First-principles data

| Formula | Space group | Functional | Computed E_g (direct) [eV] | measured |
|---|---|---|---|---|
| cubic SeSn | P2_13 | HSE06 hybrid DFT | 0.48 | SeSn (orthorhombic (GeS-type, Pnma)): smallest direct gap 1.07 eV (single crystal, 20 K, photoreflectance) |
| tetragonal HfPtS4Tl2 | I4/mcm | DFT (PBE) | 0.67 | - |